Calculations on ordered In0.5Al0.5As0.25Sb0.75 [Pmm2] with DFT-LDA yield a lowest optical phonon frequency at Γ (imaginary shown as negative) of 41.45 1/cm. Calculations on CrB-type YGe (ε_biax = -1.6% in the (001) plane) with HSE yield a lowest optical phonon frequency at Γ (imaginary shown as negative) of 116.3 1/cm. With GGA-PBEsol, we obtain for AuSnBi [P3m1] a lowest optical phonon frequency at Γ (imaginary shown as negative) of 79.94 1/cm. With GGA-PBEsol, we obtain for Co2ZnGe2 [P-3m1] (on the lattice of Co2SiGe2) a lowest optical phonon frequency at Γ (imaginary shown as negative) of 145.3 1/cm. With GGA-PBEsol, we obtain for the V-Mn-Al compound V2Mn3Al [P4/mmm] a lowest optical phonon frequency at Γ (imaginary shown as negative) of 132.2 1/cm. With GGA-PBEsol, we obtain for CoIrGe2 [Pmn21] (-2% uniaxial strain along [010]) a lowest optical phonon frequency at Γ (imaginary shown as negative) of 72.72 1/cm. With r²SCAN, we obtain for Au2CaSnS3Te [Cm] a lowest optical phonon frequency at Γ (imaginary shown as negative) of 30.84 1/cm. Calculations on Ta2CO [P3m1] with HSE yield a lowest optical phonon frequency at Γ (imaginary shown as negative) of 109.0 1/cm. With PET-OMat-S+D3(BJ) (machine-learned potential), we obtain for ordered In0.6Al0.4As0.6P0.4 [R3m] a lowest optical phonon frequency at Γ (imaginary shown as negative) of 32.19 1/cm, an average lattice thermal conductivity at room temperature of 11.62 W m⁻¹ K⁻¹, a κL perpendicular to c at room temperature of 13.99 W m⁻¹ K⁻¹, a c-axis lattice thermal conductivity at room temperature of 6.867 W m⁻¹ K⁻¹ and a directionally averaged lattice thermal conductivity at room temperature without isotope scattering of 11.63 W m⁻¹ K⁻¹. With GGA-PBEsol, we obtain for titanium ruthenium oxide (TiRuO3) [R-3] a lowest optical phonon frequency at Γ (imaginary shown as negative) of 174.9 1/cm. Calculations on the Zn-Au-Al compound ZnAu2Al [P4/mmm] with GGA-PBEsol yield a lowest optical phonon frequency at Γ (imaginary shown as negative) of 25.03 1/cm. Calculations on the Hf-Au compound HfAu4 [I4/m] with BEEF-vdW yield a lowest optical phonon frequency at Γ (imaginary shown as negative) of 67.90 1/cm. Calculations on the W-Mn compound W3Mn [Cmmm] with GGA-PBEsol yield a lowest optical phonon frequency at Γ (imaginary shown as negative) of 87.29 1/cm. Calculations on magnesium zinc telluride (MgZn2Te3) [Imm2] with GGA-PBEsol yield a lowest optical phonon frequency at Γ (imaginary shown as negative) of 48.75 1/cm. With PET-OMAD-S (machine-learned potential), we obtain for RbCl2 [C2/m] (on the lattice of CsCl2) a lowest optical phonon frequency at Γ (imaginary shown as negative) of 21.61 1/cm. With MACE-MPA-0 (machine-learned potential), we obtain for Ga3NAs2 [P3m1] (+2.4% biaxial strain in the (10-10) plane, other dimensions held) a lowest optical phonon frequency at Γ (imaginary shown as negative) of 55.89 1/cm. Calculations on Pd4AuSn [C2/m] (+1.5% uniaxial strain along [001]) with SevenNet-0 (machine-learned potential) yield a lowest optical phonon frequency at Γ (imaginary shown as negative) of 65.07 1/cm. With PET-MAD-S 1.6 (machine-learned potential), we obtain for the Mg-Sn-Al compound Mg6SnAl [P4/mmm] a lowest optical phonon frequency at Γ (imaginary shown as negative) of 93.60 1/cm. With GGA-PBEsol, we obtain for HfSi4C5 [P3m1] a lowest optical phonon frequency at Γ (imaginary shown as negative) of 21.22 1/cm, an average electronic part of the relative permittivity of 9.763 and a static refractive index n(0) averaged over directions of 3.125. With SevenNet-0 (machine-learned potential), we obtain for the Zr-V-W compound Zr2V2W3 [R-3m] a lowest optical phonon frequency at Γ (imaginary shown as negative) of 64.47 1/cm. Calculations on yttrium indium gallium nitride (Y2In2GaN5) [R-3m] (-2.25% (10-10) biaxial strain, out-of-plane dimension fixed) with HSE yield a lowest optical phonon frequency at Γ (imaginary shown as negative) of 69.42 1/cm. Calculations on 15R-SiC [R3m] (+0.8% biaxial strain in the (11-20) plane) with MACE-MPA-0 (machine-learned potential) yield a lowest optical phonon frequency at Γ (imaginary shown as negative) of 155.8 1/cm. Calculations on the Hf-Ti-In compound Hf3TiIn [Imm2] (+1% strain applied along the [100] axis) with r²SCAN yield a lowest optical phonon frequency at Γ (imaginary shown as negative) of 53.54 1/cm. Calculations on the Sc-Ir-In compound Sc3Ir2In [P4/mmm] with HISS yield a lowest optical phonon frequency at Γ (imaginary shown as negative) of 72.55 1/cm. With GGA-PBEsol, we obtain for Ta3NbAs4Se4 [Pm] a lowest optical phonon frequency at Γ (imaginary shown as negative) of 72.05 1/cm. Calculations on Y2Ni2Ga [Immm] (+1.5% biaxial strain in the (001) plane, other dimensions held) with HSE yield a lowest optical phonon frequency at Γ (imaginary shown as negative) of 117.6 1/cm. With DFT-LDA, we obtain for Sc3Cu2Zn [P4/mmm] a lowest optical phonon frequency at Γ (imaginary shown as negative) of 102.6 1/cm. Calculations on anticotunnite lithium oxide (+0.5% strain applied along the [010] axis) with r²SCAN yield a lowest optical phonon frequency at Γ (imaginary shown as negative) of 158.0 1/cm, an average electronic part of the relative permittivity of 2.867 and a static refractive index n(0) averaged over directions of 1.693. When unstrained Li2O (Fm-3m) is measured, the electronic permittivity is 2.68 (infrared reflectivity) and the refractive index is 1.644 (at 589 nm, handbook value). With rVV10, we obtain for MgMoO4 (magnesium molybdate) [C2/c] a lowest optical phonon frequency at Γ (imaginary shown as negative) of 97.60 1/cm. With GGA-PBEsol, we obtain for barium magnesium copper phosphide (Ba3Mg2Cu2P4) [P-3m1] a lowest optical phonon frequency at Γ (imaginary shown as negative) of 52.41 1/cm. With r²SCAN, we obtain for CdHg2ZnS4 [Cm] (-1% uniaxial strain along [100]) a lowest optical phonon frequency at Γ (imaginary shown as negative) of 19.49 1/cm. With PET-OMAD-S (machine-learned potential), we obtain for sodium iridium boride (NaIr3B) [P6/mmm] a lowest optical phonon frequency at Γ (imaginary shown as negative) of 43.19 1/cm.